First-principles data

* Cd₆Te₅S [#157]: GGA-PBEsol (remark: doubtful) mean electronic dielectric constant ε∞ 8.829, polarization-averaged long-wavelength refractive index 2.971
* ZnCdSeTe(11-20) surface [#160], slab thickness = 4.3 Å: WC calculated band-gap energy 2.08 eV
* BiBr₃ [#12], free-standing 2D crystal, number of layers: 2: PBEsol+D3(BJ) electron effective mass 0.49 mₑ
* WSeTe, arsenic-for-selenium substitution (AsSe) in a sheet, 1-in-12 replacement: r²SCAN (remark: doubtful) work function 5.37 eV
* Ti₂N₂FBr [#25], free-standing 2D crystal, number of layers: 2: PBE+D3(BJ) avg. NN distance rNN 2.103 Å, vertical distance between the top and bottom atoms 12.05 Å, average spacing between adjacent layers 7.142 Å
* phoenicochroite (Pb₂CrO₅): GGA-PBE lattice parameter along the a axis 14.14 Å, lattice parameter b 5.824 Å, unit cell dimension c 7.300 Å; vs measured: a = 14.001, b = 5.675, c = 7.137 Å (on the paper's own axes)
* MoTi₃Si₈ [#5]: AM05 density of states N(E) averaged over approximately EF ± 0.4 eV 0.427 states/eV per atom
* Li2CdPb [Fm-3m], Hg substituting for Cd, 1 in 8: GGA-PBEsol (remark: doubtful) density of states N(E) averaged over approximately EF ± 0.4 eV 0.270 states/eV per atom
* GaAgCaSb₂ [#156], lutetium-for-calcium substitution (LuCa), 1-in-6 replacement: GGA-PBEsol density of states N(E) averaged over approximately EF ± 0.4 eV 0.302 states/eV per atom
* YCl, sheet: DFT-LDA (remark: doubtful) density of states N(E) averaged over approximately EF ± 0.4 eV 1.066 states/eV per atom
* In₂TeSe, free-standing 2D crystal: HSE03 calculated band-gap energy 1.89 eV
* 3R-MoS2 [R3m]: PBE+D3(BJ) calculated band-gap energy 0.75 eV
* SnSiO₄ [#65], neutral tin vacancy (VSn), cell size N_atoms = 24: GGA-PBE total spin magnetic moment of the cell 0.000 μ_B, max. atomic spin moment ms 0.000 μ_B
* Ge [#164], neutral hydrogen in an interstitial position (Hᵢ), cell size N_atoms = 36: GGA-PBEsol maximum host-atom displacement Δr_max 0.454 Å
* AuCu3-type Sn₃Y(111) surface, slab thickness = 10.7 Å: GGA-PBEsol avg. NN distance rNN 3.143 Å, film thickness measured between the outermost atomic centers 8.144 Å, closest atom–atom distance 3.082 Å
* RuMoN₂ [#194], neutral ruthenium vacancy (VRu), cell size N_atoms = 32: r²SCAN average outward displacement of the defect's nearest neighbors 0.006 Å, maximum host-atom displacement Δr_max 0.130 Å
* In₅As₃Sb₂ [#160]: GGA-PBEsol lowest zone-centre optic mode frequency (negative when imaginary) 24.67 cm^-1
* Ag₃Ni₂, film, in (100) orientation,, thickness ≈ 8 Å, Au substituted for the outermost Ag: GGA-PBE work function 4.93 eV
* CdZnSe2 [R3m]: DFT-LDA average volume per atom 24.3 Å³ per atom
* AgCu4Al5 [C2/m], neutral Cu vacancy (12-fold site), 30-atom cell, from the pure elements: PET-MAD-S 1.6 (machine-learned potential) formation energy E_f 0.81 eV
* Sn₂Au₂CuAg(100) surface [#71], slab thickness = 6.0 Å: GGA-PBE density of states N(E) averaged over approximately EF ± 0.2 eV 0.423 states/eV per atom
* HgSO4 [Pmn21]: SevenNet-0+D3(BJ) (machine-learned potential) formation enthalpy -1.13 eV per atom; vs measured: formation enthalpy = -707.4 kJ/mol (powder, standard thermochemical table)
* Pb₄SSe₃ [#123], arsenic-for-sulfur substitution (AsS), 1-in-4 replacement: MACE-MPA-0 (machine-learned potential) energy of substitution 1.38 eV
* AlCoW(0001) surface [#151], slab thickness = 10.7 Å: GGA-PBEsol work function 4.47 eV
* FeNi₃, film, in (111) orientation,, thickness ≈ 8 Å, Co substituted for the outermost Ni: GGA-PBEsol (remark: doubtful) spin polarization near EF -68.89 %
* GeSi₄C₄Sn [#156], neutral silicon vacancy (VSi) (site 3 of 4), cell size N_atoms = 30: r2SCAN+rVV10 density of states N(E) averaged over approximately EF ± 0.4 eV 0.192 states/eV per atom
* 4H-SnS₂ [#186], free-standing 2D crystal, number of layers: 3: PET-OMAD-S+D3(BJ) (machine-learned potential) cleavage energy Ecl 0.53 J/m2
* Sn₂ZnNi, film, in (10-10) orientation,, approximately 7 Å thick: GGA-PBEsol work function 4.26 eV
* MoGeSi(110) surface [#107], slab thickness = 9.1 Å: WC density of states N(E) averaged over approximately EF ± 0.2 eV 0.533 states/eV per atom
* AlInSc₂N₄ [#12]: PET-MAD-S 1.6 (machine-learned potential) average volume per atom 10.9 Å³ per atom
* Ba2ScTaO6 [P4/mmm], Cl substituting for O (next to 1 Ta), 1 in 24: r2SCAN+D3(BJ) energy of substitution 3.64 eV
* Mg2SeTe [Pmn21], neutral Mg vacancy (next to 1 Se and 3 Te), 32-atom cell: HSE calculated ε(lowest unoccupied) − ε(highest occupied) 1.377 eV